FeB-type YPt (Pnma, #62) by r2SCAN+rVV10 => volume 21.8 Å3/atom
CdCl<sub>2</sub> (P-31m, #162) by r2SCAN+D4 => volume 24.2 Å3/atom [observed: CdCl2 (R-3m): volume = 24.94 Å³/atom (diffraction)]
TiNbPd<sub>8</sub> (Amm2, #38) by r2SCAN => volume 15.1 Å3/atom
LuOCl (R-3m, #166) by optB86b-vdW => volume 18.3 Å3/atom
Pd3Pb (Pm-3m) by r2SCAN+rVV10 => volume 16.6 Å3/atom [observed: volume = 16.16 Å³/atom (diffraction)]
Rh<sub>7</sub>Ga<sub>8</sub> (I4/mmm, #139) by r2SCAN => volume 13.7 Å3/atom
BiIO<sub>6</sub> (R3, #146) by optB86b-vdW => volume 15.2 Å3/atom
Cu2ScAlO4 (C2/m) by HSE06 => volume 11.4 Å3/atom